r²SCAN+rVV10 run on Heusler Pd2ScSn finished: bulk modulus = 143 GPa
r²SCAN+U run on F5Mn3O (space group C2/m, #12) finished: bulk modulus = 101 GPa
hybrid DFT (HSE06) run on NbO5V (space group Pnma, #62) finished: calculated band gap = 3.27 eV
r²SCAN+rVV10 run on CsLiSO3·2H2O (space group Cm, #8) finished: magnetic moment = 0.00 μB/atom
hybrid DFT (HSE06) run on monoclinic Cl6Na3Y (space group P2_1/c, #14) finished: calculated band gap = 6.66 eV
derived from the RPA on the spins' coupling (on r²SCAN+U's orbitals) run on F6FeIn (space group R-3, #148) (remark: too small to rank the orders) finished: energy gain of the best antiparallel spin arrangement over parallel alignment in the random phase approximation = 2 meV per magnetic atom
r²SCAN+rVV10 run on Al2CS (space group I-42d, #122) finished: bulk modulus = 123 GPa
DFT (r2SCAN) run on O7Si2V2 (space group P-1, #2) finished: cell volume per atom = 10.8 A^3/atom
r²SCAN+U run on CrGeO6Sb (space group P4_2nm, #102), (1 0 0) surface plane finished: γ_surf = 1.49 J/m2
DFT (r2SCAN) run on MgPd4Au4 (space group I4/mmm), (211) surface finished: γ_surf = 1.39 J/m2
r²SCAN+rVV10 run on Bi2Sc3Te (space group C2/m, #12) finished: magnetic moment = 0.00 μB/atom
DFT (r2SCAN) run on O4PbZr (space group Cmmm, #65) finished: D_calc = 7.45 g/cm^3, ΔE vs. competing phases = 38 meV/atom, energy of cohesion = 5.63 eV per atom
DFT (r2SCAN) run on NiP4 (space group P21/c) finished: magnetic moment = 0.00 μB/atom
DFT (r2SCAN) run on LaPdSn2 (space group Cmcm) finished: D_calc = 7.90 g/cm^3, ΔE vs. competing phases = -4 meV/atom, energy of cohesion = 4.49 eV per atom, DOS at the Fermi level = 0.42 per eV per atom
DFT (r2SCAN) run on BaO4SiSr (space group P2_1/m, #11) finished: calculated band gap = 5.38 eV
DFT (r2SCAN) run on C3Ca2O9Sr (space group P31c, #159), (10-13) surface plane (remark: perhaps lowered by a distortion) finished: γ_surf = 0.81 J/m2
hybrid DFT (HSE06) run on Na2Cu2Si4O11·2H2O (space group P-1, #2) finished: calculated band gap = 4.46 eV
r²SCAN+rVV10 run on HfSe2S (space group P21/m) finished: cell volume per atom = 22.3 A^3/atom
evGW0 from r²SCAN run on SSe4Zn5 (space group I-4, #82) finished: smallest direct gap from eigenvalue self-consistent GW0 = 3.08 eV; vs expt.: ZnS0.2Se0.8 (P63mc): band gap = 2.84 eV (nanostructure, UV-vis absorption edge)
DFT (r2SCAN) run on Fe3MnZr2 (space group P6_3/mmc, #194) finished: upper bound on (BH)_max from self-consistent r2SCAN = 173 kJ/m³, μ_0M (r2SCAN) = 0.93 T
r²SCAN+DMFT at 600 K with a fixed double counting run on AlCFe3 (space group R-3m, #166), double counting: fixed, kelvin: 600 finished: DMFT magnetic-ion character of the band-edge states (lesser of the two edge values, 0 if there is no gap or a broad band defines it) = 0.00 %
DFT (r2SCAN) run on BaPtGe (space group P213) finished: D_calc = 8.59 g/cm^3, ΔE vs. competing phases = -177 meV/atom, energy of cohesion = 4.88 eV per atom, DOS at the Fermi level = 0.20 per eV per atom
hybrid DFT (HSE06) run on Ag3AsS3 (space group R3c, #161) finished: calculated minimum direct energy gap = 2.47 eV; vs expt.: smallest direct gap = 2.17 eV (optical absorption)
r²SCANh run on Ni5O6 (space group C2/m, #12) finished: cell volume per atom = 9.4 A^3/atom
PBEsol+DMFT at 600 K run on La3N6V2 (space group I4/mmm, #139) finished: DMFT magnetic-ion character of the band-edge states (lesser of the two edge values, 0 if there is no gap or a broad band defines it) = 0.00 %
derived from DFT (r²SCAN) run on MgIn2Cl4 (space group Pbam) finished: starting DFT (r2SCAN) gap for G0W0 = 1.88 eV
DFT (r2SCAN) run on Fe2Ge2NSr2 (space group C2/m, #12) finished: D_calc = 5.41 g/cm^3, ΔE vs. competing phases = -8 meV/atom, energy of cohesion = 4.18 eV per atom, DOS at the Fermi level = 0.26 per eV per atom
the RPA on the bulk modulus (on r²SCAN's orbitals) run on N3ScZr2 (space group Immm, #71) finished: B_RPA = 249 GPa
DFT (r2SCAN) run on AcO4Ta (space group Cmc2_1, #36) finished: calculated band gap = 3.78 eV
r²SCAN+DMFT at 600 K with a fixed double counting, paramagnetic run on CoNi3Si4 (space group Pm, #6) finished: DMFT gap in the paramagnetic phase = 0.0 eV, mass enhancement m*/m from DFT+DMFT = 1.15, Sommerfeld constant per formula unit calculated within DMFT = 5.0 mJ/(mol K²), DMFT local moment μ_loc (instantaneous) = 1.279 Bohr magnetons, long-lived local magnetic moment (DMFT) = 0.06 Bohr magnetons
DFT (r2SCAN) run on HNTi2 (space group P3m1, #156) finished: D_calc = 4.78 g/cm^3, ΔE vs. competing phases = -51 meV/atom, energy of cohesion = 5.43 eV per atom, DOS at the Fermi level = 0.25 per eV per atom
AFQMC on cohesion (against r²SCAN) run on AlCu2GaS4 (space group I-4, #82) finished: ΔE_coh (AFQMC − DFT) = 0.04 eV per atom